DFT results

We ran r2SCAN+D3(BJ) on geikielite (MgTiO3) (R-3) (-3.6% uniaxial strain along [1-100], other dimensions held) and found that its one-third of the trace of the high-frequency dielectric tensor is 4.378 and its static refractive index n(0) averaged over directions is 2.092. As measured, unstrained MgTiO3 (geikielite (hexagonal), R-3) has a refractive index of 2.19 (mean index).
When YBiSbInO6 (R3) (under an applied pressure of 2 GPa) is calculated with HLE16, the one-third of the trace of the high-frequency dielectric tensor is 4.094, the static refractive index n(0) averaged over directions is 2.023 and the n_e − n_o is -0.084.
When alpha-cristobalite GaPO4 is calculated with PBEsol, the one-third of the trace of the high-frequency dielectric tensor is 2.572 and the static refractive index n(0) averaged over directions is 1.604. Experiment gives GaPO4 (P3121) an electronic permittivity of 2.57 (optical). Experiment gives GaPO4 (cristobalite type) a refractive index of 1.56 (at 589 nm).
When Sc2AsPSe6Te2 (P1) is calculated with PBEsol (remark: doubtful), the one-third of the trace of the high-frequency dielectric tensor is 14.51 and the static refractive index n(0) averaged over directions is 3.809.
When NaRa2O6I (Fm-3m) is calculated with LDA, the one-third of the trace of the high-frequency dielectric tensor is 3.660, the static refractive index n(0) averaged over directions is 1.913 and the n_e − n_o is 0.000.
When Al2S2Se (I41md) is calculated with LDA, the one-third of the trace of the high-frequency dielectric tensor is 5.076, the static refractive index n(0) averaged over directions is 2.253 and the n_e − n_o is -0.059.
When CsIBr2 (P63/mmc) is calculated with r2SCAN, the one-third of the trace of the high-frequency dielectric tensor is 2.519, the static refractive index n(0) averaged over directions is 1.587 and the n_e − n_o is 0.475.
We ran PBEsol on Zr3TiN4O2 (Cm) (remark: doubtful) and found that its one-third of the trace of the high-frequency dielectric tensor is 9.123 and its static refractive index n(0) averaged over directions is 3.020.